According to PBEsol, InBNSb (P3m1) (+1.2% biaxial strain in the (0001) plane) has a calculated band gap of 0.00 eV. At the HSE06 level, cubic LaAlO3 (Pm-3m) (+1% biaxial strain in the (001) plane) shows a calculated band gap of 4.64 eV. Measurements on unstrained LaAlO3 (R-3c) find a band gap of 5.6 eV (single crystal, optical measurement). According to PBEsol, a free-standing 2D crystal of Se1 Te1 Zr1 (+1.5% biaxial strain in its plane) has a calculated band gap of 0.00 eV. At the PBE level, Si2CO6 (C2) (+1% uniaxial strain along [010]) shows a calculated band gap of 6.06 eV.